Simulation summary

cubic LiGaC (F4̄3m) by DFT (PBEsol) (remark: doubtful: two programs disagree under PBEsol) -> V/N 10.0 Å3/atom
Hg2SeTe (R3m), +4.5% biaxial strain in the (11-20) plane by SG4 -> strain-induced change in total energy 26.71 meV per atom, mean biaxial stress (tension positive) 2.988 GPa
Li2Zn3 (P-3m1) by hybrid DFT (HSE06) -> V/N 16.7 Å3/atom
triclinic ordered GaSe₀.₇₅S₁.₂₅ (P1), -1.2% biaxial strain in the (001) plane by hybrid DFT (HSE06) -> theoretical bandgap energy 1.92 eV
orthorhombic WCoNiSi₃ (Pmm2) by DFT (r2SCAN) -> V/N 13.6 Å3/atom
tetragonal RhCu₂Zn₄ (I4/mmm), on the lattice of RhPt2Zn4 by LAK -> electronic density of states near the Fermi level (within about 0.2 eV) 0.293 states/eV per atom
Sc8Si3C3 (C2) by hybrid DFT (HSE06) -> theoretical bandgap energy 0.00 eV
monoclinic AgInSe₂O₈ (C2/m) by WC -> theoretical bandgap energy 0.99 eV
MgZn3Se2STe (Cm) by mTASK -> theoretical lowest direct bandgap 2.959 eV
CaIn2Ge2 (P-3m1) by hybrid DFT (HSE06) -> electronic density of states near the Fermi level (within about 0.2 eV) 0.073 states/eV per atom
tetragonal CdMg₂SeTe₂ (I4̄m2) by DFT (PBEsol) (remark: without LO-TO splitting) -> highest optical phonon frequency at Γ 277 cm^-1
orthorhombic ordered Co₂Si₀.₅Ge₀.₅ (Imma) by MACE-MPA-0 (machine-learned potential) -> formation enthalpy -0.18 eV/atom
kesterite CZTS, +2.4% biaxial strain in the (001) plane by HISS -> V/N 20.3 Å3/atom; vs experiment: unstrained Cu2ZnSnS4 (I-4): volume 20.02 Å³/atom (293 K, diffraction)
tetragonal AgGa₂SbSe₂ (I4̄m2) by DFT (r2SCAN) -> isotropic average of the lattice thermal conductivity tensor at room temperature 1.955 W/mK, 300 K lattice thermal conductivity (LTC) transverse to the c axis 2.444 W/mK, direction-averaged lattice contribution to the thermal conductivity at room temperature with every element isotopically pure 1.973 W/mK
orthorhombic Zr₃Ga (Pmmn) by DFT (PBEsol) -> lowest ω_opt(Γ) (< 0 if imaginary) 49.73 cm^-1, electron-phonon mass enhancement parameter λ 0.889, mean free path of electrons at room temperature 1.575 nm
tetragonal Ba₄ZnAl (P4/mmm) by PET-OMat-S (machine-learned potential) -> second-order elastic constant C44 8.12 GPa, νH 0.235, polycrystalline longitudinal elastic wave velocity vl 2.577 km s⁻¹, S-wave velocity of the polycrystalline material 1.517 km s⁻¹, θD^el 141.5 K